Computed values

- fcc Ar in Fm-3m, at 4 GPa: rVV10 volume 25.4 Å^3/atom
- ordered In0.625Ga0.375Te in No. 6: LDA volume 27.3 Å^3/atom
- BiN2F5 in Immm: HSE06+D3 volume 18.4 Å^3/atom
- arsenopyrite-type FeAsSe: r2SCAN volume 15.7 Å^3/atom
- Hf2TiPd2Ni2Sb4 in No. 6, at 8 GPa: PBEsol volume 17.6 Å^3/atom
- VZrInAl in No. 99: HSE06 volume 17.9 Å^3/atom
- MgCd2Te3 in P3m1: PBEsol+D3 volume 33.2 Å^3/atom
- silver gallium telluride in No. 38, -0.8% uniaxial strain along [010]: PBEsol volume 30.2 Å^3/atom [measured: unstrained AgGaTe2 (I-42d): volume = 29.51 Å³/atom (diffraction)]
- Pt10NiPd in P2/m: HSE06 (remark: doubtful) volume 15.1 Å^3/atom
- Mg2CdZnTe4 in No. 5: PBEsol volume 32.2 Å^3/atom
- C10H6Cl2AuI4N2 in No. 2, -2% biaxial strain in the (001) plane: rVV10 volume 17.4 Å^3/atom
- Ir3CuAl6 in No. 156, +1% biaxial strain in the (0001) plane: MACE-MPA-0 (machine-learned potential) volume 15.9 Å^3/atom
- Mg2YBiO6 in R3: PBEsol volume 12.2 Å^3/atom
- In4Ga2Se5S in No. 156, at 8 GPa: r2SCAN+D3(BJ) volume 23.2 Å^3/atom
- Li4Sr4As3P in No. 6, at 2 GPa: BEEF-vdW volume 22.1 Å^3/atom
- Mg2Sn2S3Se in No. 166: PET-OMat-S (machine-learned potential) volume 22.0 Å^3/atom